First-principles data

HfZrTiN3 (P3m1), neutral N vacancy (next to 3 Hf and 3 Ti), 24-atom cell, from the pure elements; optB88-vdW (remark: doubtful: it includes the strain energy of another functional's geometry); ΔE_f 3.61 eV
rhombohedral perovskite barium titanate, Sn-for-Ti substitution, under -3% of biaxial strain in the (0001) plane, 1 in 7; PBE; calculated largest eigenvalue gap in the neighborhood of the Fermi level 2.133 eV; calculated highest occupied to lowest unoccupied eigenvalue gap 2.133 eV [experimental value: undoped BaTiO3 (tetragonal, P4mm): band gap = 3.3 eV]
MnWO4 (P2/c), (001) surface, 7.5 Å film; r2SCAN; valence band maximum below the vacuum level 5.59 eV
(110)-oriented body-centered cubic tungsten surface, 8.9 Å film; RPBE (remark: doubtful: it includes the strain energy of another functional's geometry); specific surface energy 3.04 J/m² [experimental value: W (Im-3m): mean surface energy = 2.9 J/m²]
(110)-oriented B2 ZnTi surface, 8.8 Å film; PBEsol; specific surface energy 2.11 J/m²
ZnCd2Te3 (P3m1); GLLB-SC; calculated minimum direct band gap 1.167 eV
(001)-oriented CuSr2O4 surface (I4/mmm), 12.2 Å film; r2SCAN; specific surface energy 0.62 J/m²
GaN, (10-10) film, about 8 Å thick, with Al for the outermost Ga; PBE0@PBE; calculated band-gap energy 3.74 eV
rubidium auride (RbAu) (Pm-3m), (110) slab, 8.9 Å film; TPSS (remark: doubtful: it includes the strain energy of another functional's geometry); specific surface energy 0.14 J/m²
CsCl-type FeTi; LDA (remark: doubtful: it includes the strain energy of another functional's geometry); heat of formation -0.43 eV atom⁻¹ [experimental value: formation enthalpy = -45 kJ/mol (at 298 K, by solution calorimetry)]
(11-20)-oriented GaScMgO4 surface (R3m), 5.0 Å film; PBE; valence band maximum below the vacuum level 5.64 eV
RhAsI (P3m1), sheet, 1 layer; PBE+D3(BJ); cleavage energy E_cl 0.81 J/m²